Computed values

trigonal WCs₄TeO₆ in P3; LDA; calculated minimum vertical band gap: 2.173 eV
trigonal ZrSSe in P3m1, in the SnSSe lattice; PBE0@PBE; calculated minimum vertical band gap: 2.937 eV
wurtzite zinc sulphide in P6₃mc, -0.5% (0001) biaxial strain; GW (G0W0 from PBE); calculated minimum vertical band gap: 3.228 eV; vs experimental value: unstrained ZnS (2H, P63mc): band gap 3.91 eV (2 K, gap at Gamma)
orthorhombic PZO (PbZrO₃) in Amm2, +1% biaxial (010) strain at constant perpendicular cell length; GGA-PBEsol; calculated minimum vertical band gap: 2.845 eV
rhombohedral ordered In₁.₅Ga₀.₅O₃ in R3, -1.5% (0001) biaxial strain; HSE06@PBE; calculated minimum vertical band gap: 3.127 eV
Ge3Si5 in Cm, +1.5% biaxial strain in the (100) plane; HSE06@PBE; calculated minimum vertical band gap: 1.011 eV
monoclinic Al₂YInN₄ in Pm; PBE0@PBE; calculated minimum vertical band gap: 3.335 eV
monoclinic ordered In₀.₂Ga₀.₄Al₀.₄As in Cm, +2% (001) biaxial strain; HSE06@PBE; calculated minimum vertical band gap: 1.232 eV
cubic In₂MnO₄ in Fd3̄m; HSE; calculated minimum vertical band gap: 2.150 eV; maximum site-projected spin moment: 4.154 Bohr magnetons
monoclinic lutetium niobate (LuNbO₄) in P2/c, +1.5% (001) biaxial strain; rev-vdW-DF2; calculated minimum vertical band gap: 3.611 eV
anti-Ruddlesden–Popper Ba₄As₂O; GGA-PBE; calculated minimum vertical band gap: 0.611 eV
ZnSiN2 in R3m, +1% biaxial strain in the (0001) plane; PBE0@PBE; calculated minimum vertical band gap: 2.648 eV
monoclinic ruthenium tetroxide (RuO₄) in C2/c, +0.8% [001] uniaxial strain; HSE06@PBE; calculated minimum vertical band gap: 3.786 eV
SnGe2Si3N8 in Pm, +2% uniaxial strain along [001], other dimensions held; HSE06@PBE; calculated minimum vertical band gap: 3.556 eV
tetragonal potassium hexachlorostannate; GGA-PBEsol; calculated minimum vertical band gap: 2.653 eV
SnGeSi6 in P-42m, at 1 GPa; PBE0@PBE; calculated minimum vertical band gap: 1.237 eV
tetragonal InPS₄ in I4̄, +3% [100] uniaxial strain; HSE06@PBE; calculated minimum vertical band gap: 3.436 eV; vs experimental value: unstrained InPS4 (I-4): band gap 3.44 eV
trigonal ordered WSe₀.₅Te₁.₅ in P3m1, -3% [11̄00] uniaxial strain; rev-vdW-DF2; calculated minimum vertical band gap: 1.006 eV
half-Heusler NiLuSb in F4̄3m; r²SCAN; calculated minimum vertical band gap: 1.381 eV
layered hexagonal scandium nitride; HSEsol; calculated minimum vertical band gap: 2.261 eV; vs experimental value: ScN (rock-salt, Fm-3m): smallest direct gap 2.1 eV
orthorhombic hydrogen (H) in Cmce; PBE0; calculated minimum vertical band gap: 12.16 eV; vs experimental value: H2 (solid, P63/mmc): optical gap 11.1 eV (solid hydrogen, absorption edge, approximate)
orthorhombic B₃NP₂ in Imm2, +3% (100) biaxial strain; GGA-PBE; calculated minimum vertical band gap: 0.796 eV
trigonal Al₃SbAs₂ in P3m1; HSE03; calculated minimum vertical band gap: 1.195 eV
rhombohedral ordered Sn₁.₅Ge₁.₅N₄ in R3; HSE06@PBE; calculated minimum vertical band gap: 1.438 eV
hexagonal magnesium sulfide (MgS) in P6₃mc, +1.2% (0001) biaxial strain; r²SCAN; calculated minimum vertical band gap: 4.134 eV
monoclinic Hg₅CdTe₆ in C2; HSE06@PBE; calculated minimum vertical band gap: 1.053 eV
wurtzite beryllium oxide; GW (G0W0 from PBEsol); calculated minimum vertical band gap: 10.37 eV; vs experimental value: band gap 10.6 eV
tetragonal CuCs₂SbF₆ in P4/mmm; PBE0; calculated minimum vertical band gap: 2.310 eV
cubic hafnium disulfide (HfS₂) in Fd3̄m, -2% (111) biaxial strain; PBE0@PBE; calculated minimum vertical band gap: 2.041 eV
tetragonal ordered Ba₀.₅Sr₀.₅WO₄ in I4̄, +0.75% (001) biaxial strain; GGA-PBEsol; calculated minimum vertical band gap: 4.469 eV
tin(II) telluride (SnTe), 2D sheet; HSE; calculated minimum vertical band gap: 0.844 eV
trigonal Al₃GaIn₂N₆ in P3m1, at a pressure of 5 GPa; HSE06@PBE; calculated minimum vertical band gap: 2.209 eV